DFT results

When Mg₄ZnCdO₆ [No. 6] (+1% biaxial strain parallel to (001)) is calculated with PBE, the mean electron effective mass is 0.28 electron masses.
When LaAl₂GaO₆ [No. 146] (constrained to the InAl₂GaO₆ lattice) is calculated with HSE06, the calculated smallest direct gap is 6.165 eV.
We ran PBE on RuPtNi2Si4 [Pm] (+1.5% uniaxial strain along [100]) and found that its lattice constant a is 5.604 Å, its lattice constant b is 3.162 Å, its lattice constant c is 6.082 Å, its density is 8.102 g/cm³, its mean distance to the nearest neighbour is 2.358 Å and its shortest distance from Pt to its first shell of neighbours is 2.393 Å.
When HfTiCN [No. 160] is calculated with PBEsol, the formation energy is -1.47 eV per atom.
We ran rigid-ion Morse (force field) on CuFeSn₂O₆ [No. 146] and found that its elastic constant C44 is 63.15 GPa, its Poisson's ratio (Hill average) is 0.269, its longitudinal speed of sound in a polycrystal is 5.935 km/s, its transverse speed of sound in a polycrystal is 3.336 km/s and its elastic Debye temperature is 500.0 K.
When CdLiBi [P4/nmm] is calculated with rev-vdW-DF2, the volume is 24.2 Å³ per atom.
When ZnAl2CGe [P3m1] (at 8 GPa) is calculated with PBE, the density is 4.532 g/cm³ and the shortest distance from Ge to its first shell of neighbours is 2.622 Å.
When TaN [No. 109] (+1% biaxial strain parallel to (001)) is calculated with r2SCAN, the strain normal to the (001) plane is -0.441 %.
When purple plague (AuAl₂) [No. 225] is calculated with r2SCAN, the lattice constant a is 6.010 Å, the density is 7.677 g/cm³, the mean distance to the nearest neighbour is 2.602 Å, the shortest distance from Al to its first shell of neighbours is 2.602 Å and the longest distance from Al to its first shell of neighbours is 2.602 Å. Experiment gives it a = 6.01 Å (fluorite type) and a density of 7.71 g/cm³ (fcc, X-ray density from lattice constant).
We ran PBEsol on Ga₅Al₃N₈ [No. 156] (-1% [11̄00] uniaxial strain) and found that its volume is 11.0 Å³ per atom.
We ran optB88-vdW on ZrSiS [No. 129] and found that its volume is 17.2 Å³ per atom. Experimentally, ZrSiS (P4/nmm) has a volume of 16.95 Å³/atom (diffraction).
We ran rev-vdW-DF2 on α-Bi2SeO5 [Aem2] (-1.5% biaxial strain in the (100) plane) and found that its calculated smallest direct gap is 2.790 eV.
We ran LDA+SOC on a nanosheet of MoW₂S₆ and found that its electron affinity is 4.25 eV.
When KRbAu₂O₄ [No. 38] is calculated with PBE+D3 (remark: doubtful: it relaxed to a cell whose proportions differ from the given one's by over 8%), the volume is 19.9 Å³ per atom.
We ran PBEsol on Ga₂PAs [No. 156] (33% unlike-species pairs, P3m1 ordering) and found that its volume is 21.3 Å³ per atom.
When MnPS₃ [No. 12] (+1.5% biaxial strain parallel to (001)) is calculated with LDA, the largest spin moment on one atom is 4.176 μB. Measurements on unstrained MnPS3 (monoclinic layered, antiferromagnetic, C2/m) find an ordered moment of 4.43 μB (for Mn, neutron powder diffraction).
When Ga5P4As [R3m] is calculated with PBEsol, the formation energy is -0.38 eV per atom.
We ran MACE-MPA-0 (machine-learned potential) on Ca₃Ag₃PAs₂ [No. 174] (+2.4% biaxial strain parallel to (0001)) and found that its energy relative to the unstrained cell is 8.718 meV/atom and its mean in-plane stress, positive in tension is 2.603 GPa.
We ran PBE+D3(BJ) on MoCrO3S3 [Pm] (at 4.5 GPa) and found that its calculated band gap is 0.00 eV.
When AgSc₂S₄ [No. 139] is calculated with PBE (remark: doubtful), the density of states within about 0.2 eV of the Fermi level is 0.307 states/eV per atom.
When vacancy-ordered double perovskite K2PtBr6 [Fm-3m] (+3% biaxial strain in the (001) plane) is calculated with HSE06@PBE, the calculated smallest direct gap is 1.833 eV.
We ran r2SCAN on SnHfSi₂Se₈ [No. 47] (remark: doubtful: it includes the strain energy of another functional's geometry) and found that its formation energy is -0.40 eV per atom.
When tetragonal BaTiO3 [P4mm] (+1% biaxial strain in the (001) plane) is calculated with PBEsol, the volume is 12.9 Å³ per atom. In experiments on unstrained BaTiO3 (P4mm), the volume is 12.81 Å³/atom (298 K, diffraction).
We ran optB88-vdW on BaPbTi₂O₆ [No. 123] (at 5 GPa) and found that its volume is 12.4 Å³ per atom.
When WSSe [No. 164] is calculated with PET-OMAD-S+D3(BJ) (machine-learned potential), the volume is 17.7 Å³ per atom.
When Zr₂Nb₃C₂N₃ [No. 107] is calculated with RPBE, the density of states within about 0.2 eV of the Fermi level is 0.375 states/eV per atom.
We ran PBEsol on HfCu₃ [No. 194] and found that its formation energy is 0.03 eV per atom.
When HfSiO₄ [No. 3] is calculated with PBEsol (remark: doubtful), the mean distance from the Hf site to its first shell of neighbours is 2.006 Å.
We ran PBEsol on K₂PbClF₆ [No. 225] and found that its density of states within about 0.2 eV of the Fermi level is 0.807 states/eV per atom.
We ran r2SCAN on CuAl2 [I4/mmm] (+1.2% biaxial strain in the (001) plane) and found that its strain normal to the (001) plane is -1.070 %.
We ran PET-OMAD-S (machine-learned potential) on Sn₂GePb [No. 156] and found that its volume is 33.1 Å³ per atom.
When TaNbO₅ [No. 11] (sheared by +3.38% between the [100] and [010] axes) is calculated with PBEsol, the calculated band gap is 2.07 eV.